Simulation summary

C12H12Cl4AgN2 [#2], in the C12H12Cl4CuN2 lattice by rev-vdW-DF2 (remark: doubtful: a missing or small moment may come from starting with too little spin, or none) -> density of states within about 0.4 eV of the Fermi level 0.085 states/eV per atom
Ca2TeSe [P4/mmm] by DFT (PBEsol) (remark: doubtful: the gap is so narrow that the bands may be crossed or inverted) -> calculated smallest direct gap 0.068 eV
GeS2 [#152] by HSE06+D3(BJ) -> calculated band gap 2.96 eV [measured: GeS2 (amorphous, glass): optical gap = 3.2 eV (approximate)]
Nb2Ni [#129], in the Nb2Pd lattice by optB86b-vdW -> density of states within about 0.2 eV of the Fermi level 1.066 states/eV per atom
Ba2Bi2O5 [P21/c] by r2SCAN meta-GGA -> formation energy -2.13 eV per atom
YOBr [#129], in the SbOBr lattice by HSE06+D3 -> mean electron effective mass 0.61 electron masses
hcp Cu [P63/mmc], +1.5% biaxial strain in the (0001) plane by GFN1-xTB (tight binding) -> volume 14.2 Å³ per atom [measured: unstrained Cu (Fm-3m): volume = 11.49 Å³/atom (180 K, diffraction)]
Al4ZrGeS10 [#38] by r2SCAN meta-GGA -> hole mass (harmonic mean over directions) 0.559 m_e
MoPd2Ag [#123], pressure: 16 GPa by DFT (PBEsol) -> volume 14.4 Å³ per atom
Pb2SSe [#123] by PET-OMat-S (machine-learned potential) -> formation energy -0.55 eV per atom
C2H6Hg [#14], pressure: 1 GPa by MS0 -> calculated smallest direct gap 4.620 eV
Pt3S2Se2Te2 [P3m1], -1.5% uniaxial strain along [11-20] by r²SCAN+rVV10 -> lattice constant a 3.776 Å, lattice constant c 16.02 Å, density 9.002 g/cm³, mean distance to the nearest neighbour 2.520 Å, shortest distance from Te to its first shell of neighbours 2.611 Å, longest distance from Te to its first shell of neighbours 2.630 Å